First-principles data

With HSE06+D3, we obtain for a 2D form of PtSn₂HfSe₈ [Cm] (2-layer) an EA of 4.82 eV.
Calculations on the (010) surface of magnesium orthosilicate (Mg₂SiO₄) [Fddd] (11.6 Å slab) with r2SCAN+D3(BJ) yield a calculated energy band gap of 4.47 eV. Experiment gives bulk Mg2SiO4 (Pnma) an optical gap of 8.4 eV (optical absorption and reflectivity).